SmCuGe [P4/nmm] / PET-OMat-S (machine-learned potential) (remark: not the ground state) / volume: 20 Å³/atom
C6H6S6 [P21/c], at 3 GPa / HSE06+D3 / volume: 12 Å³/atom; vs observed: C6H6S6 (P21/c) at ambient pressure: volume = 13.81 Å³/atom (293 K, diffraction)